Computed values

Crystal & Space group & System & Method & Remark & Work function φ [eV] & measured \\
\hline
ZrTiSi$_2$(100) surface & Pmn2$_1$ & 7.5 Å film & r²SCAN & - & 3.70 & - \\
Nb$_2$RhGa(110) surface & Pmmm & 6.9 Å film & GGA-PBE & - & 4.66 & - \\
CsFe2As2 & I4/mmm & (101) surface, 7.2 Å film & PW91 & - & 3.32 & CsFe2As2 (122-type iron arsenide, I4/mmm): work function = 1.3 eV ((001) face, photoemission spectroscopy) \\
hexagonal vanadium disilicide(0001) surface & - & 4.2 Å film & GGA-PBEsol & - & 4.42 & VSi2 (P6222): work function = 3.2 eV (298 K) \\
Si$_3$CGe$_2$(11-20) surface & P3m1 & 7.3 Å film & GGA-PBEsol & - & 4.70 & - \\
disilicon carbide(010) surface & C222$_1$ & 11.0 Å film & BLYP & doubtful: the cells may differ in a second way, such as a distortion that only some of them made, so their differences needn't come from the stated change & 4.46 & - \\
Zr$_2$AlN MAX phase(10-10) surface & - & 11.2 Å film & AM05 & - & 3.19 & - \\
CdH$_2$(111) surface & Fm-3m & 14.6 Å film & r²SCAN+D3(BJ)-ATM & doubtful: the cells may differ in a second way, such as a distortion that only some of them made, so their differences needn't come from the stated change & 3.99 & - \\
Sr$_2$AuC & - & (001) thin film, about 10 Å thick & PBE+D3(BJ) & - & 2.86 & - \\
Pt$_2$Ga$_3$(0001) surface & P-3m1 & 20.9 Å film & GGA-PBEsol & - & 4.44 & - \\
CuAl4 & Immm & (010) surface, 7.7 Å film & DFT-LDA & - & 4.55 & - \\
WC-type molybdenum monocarbide(11-20) surface & - & 10.1 Å film & r²SCAN & - & 4.22 & MoC (phase not stated): work function = 3.8 eV \\
gallium monotelluride & - & Si substitutional on Ga (site 2 of 3) in a sheet, 8.33% Si & DFT-LDA & doubtful & 3.53 & - \\
InAl4 & I4/mmm & (110) surface, 8.5 Å film & GGA-PBE & - & 4.13 & - \\
L10 NiPt(110) surface & P4/mmm & 9.6 Å film & DFT-LDA & - & 5.68 & - \\
BiSb$_3$S$_3$Te$_3$ & - & Mg substitutional on Sb (site 2 of 3) in a sheet, 1 in 6 & GGA-PBEsol & doubtful & 5.37 & - \\
InCr$_2$FeO$_4$Cl$_4$ & - & 2D slab & GGA-PBE & not the ground state; doubtful & 6.01 & - \\
Sn$_2$GeTe$_3$Se$_3$ & - & 2D slab & GGA-PBE & doubtful & 5.16 & - \\
TiO & P-62m & (10-10) surface, 11.4 Å film & DFT-LDA & - & 3.89 & TiO (phase not stated): work function = 4.7 eV (photoemission spectroscopy) \\
PtGa & - & (110) thin film, about 10 Å thick & GGA-PBE & - & 4.71 & - \\
ReCoB(100) surface & Pnma & 11.1 Å film & r²SCAN & - & 5.33 & - \\
Mo$_3$CrN$_4$(11-20) surface & P-6m2 & 5.6 Å film & DFT-LDA & doubtful & 4.69 & - \\
CoZnOS(11-20) surface & P3m1 & 6.9 Å film & DFT-LDA & - & 5.13 & - \\
PdNiGe$_2$(100) surface & Pmn2$_1$ & 5.3 Å film & RPBE & - & 4.24 & - \\